Simulation summary

formula & symmetry & case & lab value & method & volume [Å³ per atom] \\
\hline
In₄AuCu & I422 & - & - & PET-MAD-S 1.6 (machine-learned potential) & 20.9 \\
Cs₃TaO₂S₂ & Imm2 & at 0.5 GPa & - & PET-OMAD-S (machine-learned potential) & 32.0 \\
InGa₂Al₃P₆ & P3m1 & - & - & HISS+SOC & 21.0 \\
stannite Cu₂ZnSiTe₄ & - & +1.2% isotropic strain within the (100) plane & - & PET-OMat-S+D3(BJ) (machine-learned potential) & 26.3 \\
Fe2P-type palladium silicide & - & - & volume = 13.94 Å³/atom (diffraction) & r2SCAN+rVV10 & 14.0 \\
ordered Cs₂.₅Rb₀.₅Au₂I & C2/m & - & - & r2SCAN+D3(BJ)-ATM+SOC & 49.1 \\
strontium zinc oxide (SrZnO₂) & P3₁21 & - & SrZnO2 (Pnma): volume = 13.90 Å³/atom (diffraction) & vdW-DF3-opt2 & 15.2 \\
Hf2GaC & R-3m & -0.75% uniaxial strain along [11-20] & - & HISS & 16.0 \\